Computed values

r2SCAN+rVV10 gives La5SbSe4 (#139) a real dielectric function ε_1(633 nm) of 1.9 and an ε″(633 nm) of 3.7. r2SCAN+U gives terbium chromate(V) (TbCrO4) (#98) a cell volume per atom of 13.3 Å³ per atom. Experiment gives TbCrO4 (I41/amd) a volume of 13.44 Å³/atom (diffraction). r2SCAN gives Co3Sb5As (#10) a g(E_F) of 0.29 per eV per atom. r2SCAN+rVV10 gives Al2Se3 (Imm2) an electron density-of-states effective mass of 0.42 mₑ, a N_c at 300 K of 6.9e+18 per cm³, a gap to the next-higher conduction band of 0.86 eV, a hole effective mass of 0.90 mₑ, a hole density-of-states effective mass of 1.5 mₑ and a valence band effective density of states N_v at 300 K of 4.6e+19 per cm³. r2SCAN+rVV10 gives AuAmBr6 (#12) an Am-projected spin moment magnitude from a calculation with spin-orbit coupling of 5.57 μ_B. r2SCAN predicts that Ba2PdGa3Al4 (#115) has an interband part of Im ε(ω) at a photon energy of 0.5 eV of 44, an interband part of Im ε(ω) at a photon energy of 0.75 eV of 46, an interband part of Im ε(ω) at a photon energy of 1 eV of 26, an interband part of Im ε(ω) at a photon energy of 1.25 eV of 16, an interband part of Im ε(ω) at a photon energy of 1.5 eV of 21 and an interband part of Im ε(ω) at a photon energy of 2 eV of 27. r2SCAN predicts that AgScF4 (#14) has an E_form of -3.21 eV atom⁻¹. r2SCAN+U shifted to the HSE06 gap predicts that K2NaFeO3 (#67) has a refractive index extrapolated to infinite wavelength of 1.75, an electronic dielectric constant of 3.06, an optical constant n at 589 nm of 1.80, an optical anisotropy Δn in the long-wavelength limit of 0.028, an optical anisotropy Δn (589 nm) of 0.030 and an Abbe value of 21. r2SCAN predicts that ZrIrZn11 (#12) has a volume-normalized absorption cross section of a small nanosphere in water (400–700 nm) of 14 μm²/μm³ and a volume-normalized absorption cross section of a small nanosphere in water (700–1350 nm) of 4.6 μm²/μm³. r2SCAN gives NiPd6Cu2 (#69) a mass density of 11 g/cm^3. r2SCAN+U predicts that CaMo2O4 (#63) has a magnetization M of 0.00 μ_B/atom. r2SCAN+rVV10 shifted to the HSE06 gap gives CsAg2SbSe4 (#23) an a-axis refractive index at 589 nm of 2.87, a refractive index n along [010] at λ = 589 nm of 2.87 and a n_c(589 nm) of 2.68. r2SCAN predicts that CsPtIO6 (#149) has an electron density-of-states effective mass of 3.1 mₑ, a N_c at 300 K of 1.4e+20 per cm³, a gap to the next-higher conduction band of 0.65 eV, a hole effective mass of 14 mₑ, a hole density-of-states effective mass of 26 mₑ and a valence band effective density of states N_v at 300 K of 3.4e+21 per cm³. r2SCAN gives RbTlMoO4 (P21/m) a principal EFG component V_zz at the Mo site of -3.41 ×10²¹ V/m², an asymmetry parameter of the electric field gradient at Mo of 0.93, a magnitude of C_Q(Mo) of 1.82 MHz and a position of the highest-frequency peak in the molybdenum NQR spectrum of 0.486 MHz. r2SCAN predicts that MgHfRuIr (#216) has a 5d orbital population per Hf atom (occupied states) of 3.0, a Hf 5d-band center vs. E_F (occupied states) of -2.71 eV, a 4d orbital population per Ru atom (occupied states) of 7.7, a Ru 4d-band center vs. E_F (occupied states) of -1.75 eV, a 5d orbital population per Ir atom (occupied states) of 8.2 and an Ir 5d-band center vs. E_F (occupied states) of -2.67 eV. r2SCAN+rVV10 predicts that C20H13BrO5 (#2) has a cell volume per atom of 9.8 Å³ per atom. r2SCAN gives InCr5S8 (C2/m) a C46 of 10.0 GPa. r2SCAN+U gives RbNaPuF6 (P-31c) a magnetic moment at the Pu site of 3.51 μ_B. r2SCAN predicts that BaAg2GeS4 (#121) has a principal EFG component V_zz at the Ge site of 1.11 ×10²¹ V/m², an asymmetry parameter of the electric field gradient at Ge of 0.00, a magnitude of C_Q(Ge) of 5.26 MHz, a position of the highest-frequency peak in the germanium NQR spectrum of 0.876 MHz, a principal EFG component V_zz at the S site of 12.6 ×10²¹ V/m² and an asymmetry parameter of the electric field gradient at S of 0.67. r2SCAN gives Pd3Te2 (#63) a real dielectric function ε_1(633 nm) of -10 and an ε″(633 nm) of 12. r2SCAN+rVV10 gives Sr2PdPt3Bi4 (#115) a cell volume per atom of 25.3 Å³ per atom. r2SCAN predicts that CaLa2C (#164) has a bulk modulus B of 32 GPa. r2SCAN gives RaSrMgWO6 (#216) a mean Ra Bader volume of 22.6 Å3, a mean Sr Bader volume of 16.8 Å3, a mean Mg Bader volume of 4.7 Å3, a mean W Bader volume of 8.4 Å3 and a mean O Bader volume of 13.3 Å3. r2SCAN+U gives NaPu2F6 (#139) a theoretical band gap of 0.00 eV. r2SCAN+rVV10 predicts that Rb2BaSn2Te4 (#12) has a cell volume per atom of 39.2 Å³ per atom. r2SCAN predicts that Sr2YbPaO6 (#166) has an E_form of -3.42 eV atom⁻¹. r2SCAN gives WFe2Pt3 (#123) a mean W Bader volume of 13.3 Å3, a mean Fe Bader volume of 10.3 Å3 and a mean Pt Bader volume of 17.5 Å3. r2SCAN gives Ba2Mg6ZnAl (#166) an average net Bader charge per Ba atom of 1.10 e, an average net Bader charge per Mg atom of 0.95 e, an average net Bader charge per Zn atom of -3.90 e and an average net Bader charge per Al atom of -3.99 e. r2SCAN+rVV10 shifted to the HSE06 gap predicts that Na3Ti2VTe6 (#12) has a refractive index n for 589 nm light polarised nearly normal to the b–c plane of 3.03, a refractive index n along [010] at λ = 589 nm of 3.01 and a RI at 589 nm (7° from the c axis) of 3.32. r2SCAN predicts that LaAuSn2 (P21/m) has a R at λ = 450 nm of 56 %, a R at λ = 550 nm of 55 %, a R at λ = 633 nm of 55 % and a R at λ = 650 nm of 56 %. r2SCAN predicts that Ce3FeInS7 (#173) has a theoretical band gap of 0.44 eV. r2SCAN shifted to the HSE06 gap + spin-orbit coupling gives Rb4ZnBi2 (R-3m) a refractive index at 589 nm (E ⊥ c) of 2.60 and a n_c(589 nm) of 3.51.